Computed values

Compound, Symmetry, Case, measured, Functional, Remark, Volume per atom [Å³ per atom]
InAlP2, "P3m1, trigonal", +2% [1-100] uniaxial strain, -, GFN1-xTB (tight binding), -, 24.2
B1 zirconium nitride, -, +0.75% [001] uniaxial strain, unstrained ZrN (Fm-3m): volume = 11.99 Å³/atom (diffraction), AM05, -, 11.9
rock-salt PbSe, Fm-3m, -1.6% biaxial strain in the (001) plane, "unstrained PbSe (Fm-3m): volume = 28.45 Å³/atom (120 K, diffraction)", GFN1-xTB (tight binding), -, 25.2
La2ScAlO6, "R-3, rhombohedral", -, -, GGA-PBE, -, 12.3
cubic perovskite RbMnF3, Pm-3m, +2% uniaxial strain along [110], -, CHGNet 0.3.0 (machine-learned potential), -, 16.0
V2RuFe3P12, "P2/m, monoclinic", -, -, GGA-PBE, -, 13.8
wurtzite cadmium sulfide, -, at 2 GPa, CdS (P63mc) at ambient pressure: volume = 25.12 Å³/atom (diffraction), GGA-PBEsol, -, 24.1
MoSn2, "P6222, hexagonal", -, -, GGA-PBE, -, 19.9
Mg3Zn2CdO6, "Pm, monoclinic", -0.8% [010] uniaxial strain, -, GGA-PBEsol, -, 12.5
MgSnO2, "P4mm, tetragonal", -, -, PBE+D3, -, 17.3
BST50, "Fm-3m, cubic", at 7.5 GPa, -, GGA-PBE, -, 12.1
La2FeIn6Sn2, P4/mmm, -, -, GGA-PBE, -, 25.7
PtFe, "Pm-3m, cubic", -, PtFe (P4/mmm): volume = 13.80 Å³/atom (diffraction), SevenNet-l3i5 (machine-learned potential), not the ground state, 14.4
InSbTe3, "Cc, monoclinic", -, -, PET-OMAD-S (machine-learned potential), -, 34.3
Ti4GeSi7, "C2, monoclinic", -3% [001] uniaxial strain, -, GGA-PBEsol, -, 13.7
Ti2RuSeS2, "C2, monoclinic", -, -, PET-OMat-S (machine-learned potential), -, 15.7
defect chalcopyrite cadmium aluminum selenide, -, (001) plane strained biaxially by +0.8%, unstrained CdAl2Se4 (I-4): volume = 25.20 Å³/atom (diffraction), SevenNet-0 (machine-learned potential), -, 27.1
Pb3SiGe4, P3m1, +0.75% uniaxial strain along [1-100], -, MACE-MPA-0 (machine-learned potential), -, 29.6
Tl2La2Sb2O, "Imm2, orthorhombic", -, -, GGA-PBE, -, 29.2
GeSiO4, "Cmmm, orthorhombic", -, -, SevenNet-l3i5 (machine-learned potential), -, 8.8
GeBi2Se2Te2, Imm2, -, -, PET-OMat-S (machine-learned potential), -, 32.5
Hf2Nb3, "Fmmm, orthorhombic", (100) plane strained biaxially by +0.75%, -, GGA-PBE, -, 19.7
Cd3HgS4, "Pm, monoclinic", -, -, PET-OMAD-S+D3(BJ) (machine-learned potential), -, 24.2
Sr2InSbN4, "C2/m, monoclinic", (001) plane strained biaxially by +0.75%, -, PET-OMat-S (machine-learned potential), -, 15.0